Computed values

Task: estimate the PET-OMat-S (machine-learned potential) result for a neutral Ta-on-Mo antisite in TaMoN2 [P63/mmc] (32-atom cell, from the pure elements).
Answer: E_form -1.26 eV

Q: What does r²SCAN give for the (100) surface of MnGaGe [P4/nmm] (3.9 Å film) (remark: doubtful: it includes the strain energy of another functional's geometry)?
A: The surface formation energy is 1.01 J/m².

Q: What does PBEsol give for the (111) surface of fluorite-type CoSi2 [Fm-3m] (12.3 Å film)?
A: The average nearest-neighbor distance ⟨d_NN⟩ is 2.287 angstrom, the z_max − z_min of the slab's atomic positions is 10.51 angstrom and the minimum interatomic distance is 2.274 angstrom.

Task: estimate the SevenNet-l3i5 (machine-learned potential) result for calcium cobalt phosphide (CaCo2P2) [I4/mmm].
Answer: atomic volume 14.3 Å³/atom

Task: estimate the PBEsol result for a (100)-oriented film of vanadium oxide (VO2) (about 11 Å thick, with Se for the outermost O).
Answer: near-Fermi-level density of states (DOS, window half-width ≈ 0.2 eV) 0.460 states/eV per atom, spin polarization near the Fermi level 81.98 % and highest spin moment of any atom 1.007 μ_B

Experiment gives TiO2 (Pbca) a = 9.19 Å (oP24, on the paper's own axes) and a density of 4.14 g/cm³ (brookite, specific gravity of mineral).
Q: What does PBE give for brookite TiO2 [Pbca]?
A: The a-axis lattice constant is 5.173 angstrom, the unit-cell parameter b is 9.261 angstrom, the c is 5.506 angstrom, the density is 4.022 g cm⁻³, the average nearest-neighbor distance ⟨d_NN⟩ is 1.885 angstrom and the minimum interatomic distance is 1.862 angstrom.

Q: What does WC give for the (11-20) surface of Mn2BiAs [P-6m2] (7.6 Å film)?
A: The work function φ is 4.28 eV.

Task: estimate the PBEsol result for Si substituting for As (site 1 of 3) in Mo2PAs3 [Cm] (5.56% Si).
Answer: near-Fermi-level density of states (DOS, window half-width ≈ 0.4 eV) 0.335 states/eV per atom

Q: What does PBEsol give for the (10-10) surface of 1T-RhTe2 [P-3m1] (10.2 Å film)?
A: The surface formation energy is 0.82 J/m².

Task: estimate the rev-vdW-DF2 result for SnGeSe2 [P21/m].
Answer: atomic volume 25.6 Å³/atom

Measurements on PtNi3 (Pm-3m) find a = 3.646 Å (295 K).
Task: estimate the PBEsol result for L12 PtNi3 [Pm-3m].
Answer: a-axis lattice constant 3.600 angstrom, density 13.21 g cm⁻³, average nearest-neighbor distance ⟨d_NN⟩ 2.546 angstrom and average nearest-neighbor distance around Pt (CN = 12) 2.546 angstrom

Task: estimate the PBEsol result for Nb3MoCN2 [I4mm].
Answer: near-Fermi-level density of states (DOS, window half-width ≈ 0.4 eV) 0.516 states/eV per atom

In the lab, Li3Bi (Fm-3m) shows a band gap of 0.7 eV (thermal gap).
Q: What does HSE06@PBE give for cubic Li3Bi?
A: The calculated widest band gap in the vicinity of the Fermi level is 0.814 eV and the calculated ε(lowest unoccupied) − ε(highest occupied) is 0.814 eV.

Q: What does PBE give for a Cl dopant on a Se site (ClSe) (site 2 of 3) in hafnium zirconium selenide (Hf2ZrSe6) [P-3m1] (1 in 24) (remark: doubtful)?
A: The M_tot per cell is 0.000 μ_B and the highest spin moment of any atom is 0.000 μ_B.

Q: What does PBE give for Ti3Si3N8 [P-6]?
A: The a-axis lattice constant is 8.080 angstrom and the c is 3.052 angstrom.

Q: What does r²SCAN give for a Mn dopant on a Ti site (MnTi) in δ-TiH2 [Fm-3m] (1 in 8)?
A: The a-axis lattice constant is 4.403 angstrom, the avg. dopant–NN distance (8 neighbors) is 1.917 angstrom and the ΔV/V (per-atom volumes) is -0.425 %.

Task: estimate the r²SCAN result for a neutral Nb interstitial (Nb_i) in lanthanum niobium oxide (LaNbO4) [I41/a] (24-atom cell).
Answer: M_tot per cell 1 μ_B and highest spin moment of any atom 0.404 μ_B

Q: What does LAK give for a Sn dopant on an Al site (SnAl) (6-fold site) in Al2SiO5 [Pnnm] (1 in 8) (remark: doubtful: it includes the strain energy of another functional's geometry)?
A: The substitution energy is 7.05 eV.

Task: estimate the r²SCAN result for a W dopant on a Ta site (WTa) (site 2 of 2) in tantalum niobium carbide (Ta4NbC5) [C2/m] (1 in 12).
Answer: substitution energy 1.88 eV

Q: What does PBEsol give for Ga2PSb [P3m1] (remark: doubtful: it includes the strain energy of another functional's geometry)?
A: The ΔE_f is -0.17 eV per atom.

Task: estimate the r²SCAN result for a neutral Pt-on-Mo antisite (PtMo) in MoPt2 intermetallic [Immm] (27-atom cell).
Answer: mean outward displacement of first-shell atoms from the defect site 0.036 angstrom and largest displacement magnitude among host-lattice atoms 0.071 angstrom

Task: estimate the MACE-MPA-0 (machine-learned potential) result for CdZn3O4 [Cm].
Answer: atomic volume 13.5 Å³/atom

Task: estimate the HSEsol result for the (010) facet of titanium platinum silicide (TiPtSi) [Pnma] (3.8 Å film).
Answer: conduction band minimum below the vacuum level 4.37 eV

Task: estimate the PBE result for Ga2NAs [Cm].
Answer: near-Fermi-level density of states (DOS, window half-width ≈ 0.4 eV) 0.064 states/eV per atom

Q: What does rev-vdW-DF2 give for a 2D form of BN [Fmm2] (1 layer)?
A: The cleaving energy is 0.34 J/m².

Q: What does LDA give for the (110) facet of Mo2Co2Ni intermetallic [I4/mmm] (5.5 Å film)?
A: The near-Fermi-level density of states (DOS, window half-width ≈ 0.2 eV) is 1.508 states/eV per atom, the spin polarization near the Fermi level is -47.17 % and the highest spin moment of any atom is 1.243 μ_B.

Q: What does PBE give for a neutral vacant C site (VC) (next to 6 Ta) in tantalum niobium carbide (Ta3NbC4) [Pm-3m] (32-atom cell) (remark: doubtful: the k-mesh, or the interpolation on it, may be too coarse)?
A: The near-Fermi-level density of states (DOS, window half-width ≈ 0.4 eV) is 0.355 states/eV per atom.

Task: estimate the MACE-MPA-0 (machine-learned potential) result for the (110) facet of Al2Cu intermetallic [Immm] (9.0 Å film).
Answer: surface formation energy 0.60 J/m²

Q: What does PBEsol give for ruthenium nickel silicide (RuNiSi4) [P4/mmm]?
A: The a-axis lattice constant is 3.852 angstrom and the c is 5.615 angstrom.

Q: What does PBEsol give for Si2CGe [Cm]?
A: The near-Fermi-level density of states (DOS, window half-width ≈ 0.4 eV) is 0.131 states/eV per atom.

Task: estimate the PBEsol result for a 2D form of SnSb2Te4.
Answer: valence band maximum below the vacuum level 4.88 eV

As measured, AlN (P63mc) has an electron affinity of 1.9 eV.
Task: estimate the HSE06 result for the (10-10) facet of aluminum nitride (AlN) (8.1 Å film).
Answer: conduction band minimum below the vacuum level 2.73 eV